DFT results

DFT-PBE predicts that tetragonal NbP (niobium phosphide) (I4₁md) (+1.5% (100) biaxial strain) has an average volume per atom of 16 Å^3/atom. PET-OMAD-S (machine-learned potential) predicts that monoclinic GaIn₅Sb₆ (Pm) (ε_[010] = +2.4%, uniaxial) has an average volume per atom of 34 Å^3/atom. WC predicts that tetragonal Ge₂O₆SnZr (I4mm) has a calculated band gap of 1.6 eV. PET-MAD-S 1.6+D3(BJ) (machine-learned potential) gives Sb2Se3 (Pnma) (+1% uniaxial strain along [010]) a strain energy per atom of 0.464 meV/atom and a σ_uniaxial (tensile > 0) of 0.532 GPa. DFT-r2SCAN gives cubic Li₃NbS₄ (P4̄3m) a ν_VRH of 0.250, a polycrystalline longitudinal sound velocity of 3.397 km/s, a transverse elastic wave velocity in the polycrystal of 1.960 km/s and a Debye temperature from elastic constants of 213.6 K. DFT-PBEsol gives monoclinic Co₂GeSi (P2₁) (-0.8% (100) biaxial strain) an average volume per atom of 11 Å^3/atom. DFT (LDA) gives rhombohedral MoSTe (R3m) (-1.6% (0001) biaxial strain) a calculated E_g^dir of 1.160 eV. DFT-PBEsol gives cubic Ho₃N₄Sc (Pm3̄m) (remark: not the ground state) a formation energy per atom of -1.8 eV/atom. DFT-PBEsol gives cubic LaB₆ (lanthanum hexaboride) (Pm3̄m) an average volume per atom of 10 Å^3/atom. In the lab, LaB6 (Pm-3m) shows a volume of 10.26 Å³/atom (diffraction). GW (G0W0@PBE) predicts that trigonal Al₂InP₃ (P3m1) has a calculated E_g^dir of 2.427 eV. DFT-r2SCAN predicts that trigonal C₂PtRb₂ (P3̄m1) has a density of 4.930 g cm⁻³, a nearest-neighbor distance averaged over all atoms of 2.164 Å, a cell length a of 5.400 Å, a cell parameter along the c axis of 5.203 Å and an average Rb-site bond length (3 nearest neighbors) of 3.158 Å. In the lab, it shows a = 5.369, c = 5.224 Å (diffraction). DFT-PBE gives L10 PdZn (P4/mmm) (+1.6% uniaxial strain along [001], other dimensions held) a DOS near E_F (about ±0.2 eV) of 0.217 states/eV per atom and a Fermi velocity averaged over the Fermi surface of 11.60 10⁵ m/s. PET-OMat-S (machine-learned potential) predicts that tetragonal Mo₃W (P4/mmm) has a Hill-averaged shear modulus G_H of 121.4 GPa, a Young's modulus E in the Hill approximation of 315.1 GPa, a C11 of 415.8 GPa, a C12 of 200.9 GPa, a C13 of 161.6 GPa and a C33 of 454.7 GPa. DFT-PBEsol predicts that orthorhombic Ga₄Na₉ (Cmcm) (-4.5% (001) biaxial strain) has an average volume per atom of 24 Å^3/atom. PW91 gives rhombohedral Sb (R-3m) (+2.25% biaxial strain in the (0001) plane, other dimensions held) (remark: doubtful) a DOS near E_F (about ±0.2 eV) of 0.066 states/eV per atom. DFT (LDA) predicts that Cd2Zn2S3Se (P3m1) has a calculated band gap of 0.6 eV. SevenNet-0 (machine-learned potential) gives trigonal GaIn₅Li₆ (P3m1) an average volume per atom of 20 Å^3/atom. DFT-r2SCAN predicts that orthorhombic Co₄Fe₃Ni₅ (Pmmm) has a DOS near E_F (about ±0.4 eV) of 0.662 states/eV per atom, a spin polarisation in the vicinity of the Fermi level of -58.94 % and a largest local magnetic moment (spin contribution) of 3.025 μB. DFT (LDA) gives tetragonal Sr₂AlNbO₆ (strontium aluminum niobate) (P4/mmm) (remark: doubtful: it includes the strain energy of another functional's geometry) a formation energy per atom of -3.4 eV/atom. DFT-HSE06 gives SrCaH4 (Cmc21) (at 2 GPa) a calculated band gap of 2.7 eV. DFT-PBE gives TiInN2 (C2/m) (+0.5% uniaxial strain along [010]) an average volume per atom of 12 Å^3/atom. DFT-r2SCAN predicts that rhombohedral LaRbS₂ (R3̄m) (-1.2% (101̄0) biaxial strain) has a lowest zone-center optical phonon frequency (negative if imaginary) of 72.28 cm-1, an average high-frequency dielectric constant of 4.342 and a directionally averaged long-wavelength refractive index of 2.084. optB88-vdW gives trigonal P₂PbSi (P3m1) an average volume per atom of 27 Å^3/atom. PBE+D3 predicts that trigonal Ag₂CdGeO₄ (P3̄m1) has a DOS near E_F (about ±0.2 eV) of 0.337 states/eV per atom. DFT-PBE gives monoclinic GeHfP₄Sn₂ (Cm) a density of 4.720 g cm⁻³, a nearest-neighbor distance averaged over all atoms of 2.429 Å, a cell length a of 11.17 Å, a b-axis lattice constant of 7.085 Å, a cell parameter along the c axis of 6.442 Å and a lattice parameter β (conventional cell) of 122.3 °. DFT-PBE gives tetragonal Ba₂HgMnS₄ (P4/mmm) (ferromagnetic (100) planes stacked antiferromagnetically) a DOS near E_F (about ±0.4 eV) of 0.224 states/eV per atom and a largest local magnetic moment (spin contribution) of 3.521 μB. GW (G0W0@PBEsol) gives orthorhombic Na₂GeO₃ (sodium germanate) (Cmc2₁) a calculated E_g^dir of 5.876 eV. DFT-PBE predicts that a free-standing 2D crystal of CdCl₂ (cadmium chloride) has an in-plane ⟨Y_2D⟩ of 24.12 N/m. DFT-HSE06 gives ScInBN3 (P-3m1) a calculated band gap of 1.8 eV. optB86b-vdW gives HfZrV2Si4 (Pmmm) (remark: doubtful: it includes the strain energy of another functional's geometry) a formation energy per atom of -0.3 eV/atom. SevenNet-0 (machine-learned potential) predicts that orthorhombic Fe₃NiPdPt (Amm2) has an average volume per atom of 13 Å^3/atom. DFT-PBEsol gives petedunnite (CaZnSi2O6) (C2/c) (+2.25% shear strain between [100] and [010]) an electron effective mass m* of 0.40 m_e.